## CsCu2I3 (Cmcm)
AM05 results
average volume per atom: 35.9 Å³/atom
measured: volume 35.30 Å³/atom (diffraction)

## Rh2Y (Fd-3m)
r2SCAN+rVV10 results
formation energy from the elements: -0.76 eV/atom
measured: formation enthalpy -196 kJ/mol (by direct-synthesis calorimetry)

## CdCuO6Se2 (P21/c)
r2SCAN+D3 results
remark: in its own antiferromagnetic order
total magnetic moment per atom: 0.00 μB per atom

## α-niobium subcarbide (Pnma)
r2SCANh results
average volume per atom: 14.0 Å³/atom

## Bi2O5Sr2 (Pnma)
HSEsol results
calculated band-gap energy: 3.16 eV

## rock-salt NaBr (Fm-3m)
B3LYP results
single-crystal elastic constant C33: 36.4 GPa
single-crystal elastic constant C44: 10.6 GPa
single-crystal elastic constant C66: 10.6 GPa
measured: C44 9.7 GPa (rock-salt, single crystal, 293 K)

## calcite-type vanadium(III) borate (R-3c)
r²SCAN results
unit-cell edge length a: 4.620 Å
c lattice constant: 14.519 Å
measured: a = 4.573, c = 14.32 Å (diffraction)

## cubic silicon diphosphide
optB86b-vdW results
formation energy from the elements: -0.16 eV/atom

## dodecacalcium hepta-aluminate (Ca12Al14O33) (I-4)
HSE06+D3 results
calculated band-gap energy: 3.28 eV
measured: Ca12Al14O33 (I-43d): band gap 6.5 eV (undoped insulator, to cage conduction band)

## caesium hexafluorohafnate (Cs2HfF6) (P-3m1)
revPBE results
highest Γ-point phonon frequency including LO-TO splitting: 542 1/cm

## chalcopyrite zinc tin diarsenide (I-42d)
vdW-DF-cx results
average volume per atom: 25.2 Å³/atom
measured: volume 25.04 Å³/atom (diffraction)

## NiSO4·H2O (C2/c)
RPBE results
single-crystal elastic constant C33: 78.4 GPa
single-crystal elastic constant C44: 28.5 GPa
single-crystal elastic constant C66: 32.1 GPa

## calcite-type ferrous carbonate
revPBE results
remark: in its own antiferromagnetic order
total magnetic moment per atom: 0.00 μB per atom

## CeCo3B2 (P6/mmm)
RPBE results
formation energy from the elements: -0.46 eV/atom

## cubic disodium sulfide
r2SCAN, Reuss's bound at 300 K results
bulk elastic modulus: 28 GPa
measured: bulk modulus 49.4 GPa (antifluorite)

## cobalt triphosphide (CoP3) (Im-3)
HSE06+D3 results
unit-cell edge length a: 7.566 Å
measured: a = 7.707 Å

## chalcopyrite lithium gallium ditelluride (I-42d)
vdW-DF3-opt2 results
unit-cell edge length a: 6.335 Å
c lattice constant: 11.879 Å
measured: a = 6.338, c = 11.701 Å (chalcopyrite, 300 K, powder XRD)

## AlB2-type chromium diboride
optB86b-vdW results
longitudinal wave velocity vl: 9.84 km/s
vT: 5.99 km/s
θD: 994 K
measured: Debye temperature 570 K (calorimetric, low temperature, acoustic modes only convention, low-temperature heat capacity)

## NASICON-type O12P3RbTi2
AM05 results
isotropic modulus of rigidity: 59.0 GPa
isotropic Young's modulus: 152 GPa
aggregate Poisson's ratio: 0.288
single-crystal elastic constant C11: 170 GPa
single-crystal elastic constant C12: 68.4 GPa
single-crystal elastic constant C13: 100 GPa

## CaZn2 (Imma)
HSE06 results
single-crystal elastic constant C33: 67.1 GPa
single-crystal elastic constant C44: 22.8 GPa
single-crystal elastic constant C66: 18.3 GPa

## Mn3O8Ta2 (I41/a)
HSE06 results
formation energy from the elements: -2.51 eV/atom

## InNaO6Te2 (Pbca), on the r2SCAN structure
PBE0 results
calculated minimum direct energy gap: 5.07 eV

## CaMn2O4 marokite
B3LYP results
unit-cell edge length a: 3.221 Å
b-axis length: 10.111 Å
c lattice constant: 9.717 Å
measured: a = 3.147, b = 9.953, c = 9.672 Å (20 K, diffraction, on the paper's own axes)

## B1 lithium hydride
AM05 results
TO phonon frequency at Γ: 611 1/cm
measured: zone-centre TO phonon 584 cm⁻¹ (table mostly at 300 K)

## silver niobium oxide (AgNbO3) (Pbcm)
r2SCAN+D4 results
formation energy from the elements: -2.12 eV/atom

## wurtzite magnesium telluride (P63mc)
HSEsol results
formation energy from the elements: -1.02 eV/atom
measured: formation enthalpy -209.2 kJ/mol (wurtzite, 298 K)

## rutile ferrous fluoride (P42/mnm)
HSE06+D3 results
remark: D3 may have made this false
spin magnetic moment μS on the iron atom: 3.44 μ_B
measured: ordered moment 4 μB (for Fe, 23 K)

## BiCu3S3 (P212121)
HSE06+D3 results
highest Γ-point phonon frequency including LO-TO splitting: 367 1/cm

## monazite-(Nd) (neodymium orthophosphate)
PBEsol results
single-crystal elastic constant C33: 195 GPa
single-crystal elastic constant C44: 55.7 GPa
single-crystal elastic constant C66: 52.8 GPa

## rocksalt lithium bromide (Fm-3m), on the r2SCAN structure
G₀W₀@r2SCAN results
calculated band-gap energy: 7.85 eV
measured: band gap 7.6 eV

## monoclinic CDP (P21/m)
revPBE results
formation energy from the elements: -1.71 eV/atom
measured: formation enthalpy -374 kcal/mol (298 K)

## beta-AuTi3 (Pm-3n)
PBE results
total magnetic moment per atom: 0.00 μB per atom